Computed values

With revTPSS, we obtain for zircon-type ErVO$_{4}$ an elastic constant C33 of 318 GPa, an elastic constant C44 of 47.2 GPa and an elastic constant C66 of 18.5 GPa. When it is measured, the C33 is 313 GPa (Brillouin scattering), the C44 is 50.1 GPa (Brillouin scattering) and the C66 is 17.7 GPa (Brillouin scattering).